[r2SCAN+U] Fe3GeO6 (Cm): bulk elastic modulus = 148 GPa
[r2SCAN+U] Li2FeO3 (P21/c): bulk elastic modulus = 108 GPa
[r2SCAN+rVV10] RbBaBi₆ (Fm3̄m, No. 225): bulk elastic modulus = 42 GPa
[r2SCAN+U] FeF₃ (C2, No. 5): bulk elastic modulus = 23 GPa [experiment: FeF3 (R-3c): bulk modulus 12 GPa (powder, high-pressure energy-dispersive X-ray diffraction)]
[DFT (r2SCAN)] Mg₇Zn₂Fe₂₁O₃₉N (Cm, No. 8): bulk elastic modulus = 174 GPa
[DFT (r2SCAN)] Be₄BO₄N (Cmc2₁, No. 36): bulk elastic modulus = 254 GPa
[DFT (r2SCAN)] Co₅Ga₈ (P4/mmm, No. 123): bulk elastic modulus = 129 GPa
[r2SCAN+rVV10] Co₂Mn₃SiO₁₀(OH)₂ (Pm, No. 6): bulk elastic modulus = 231 GPa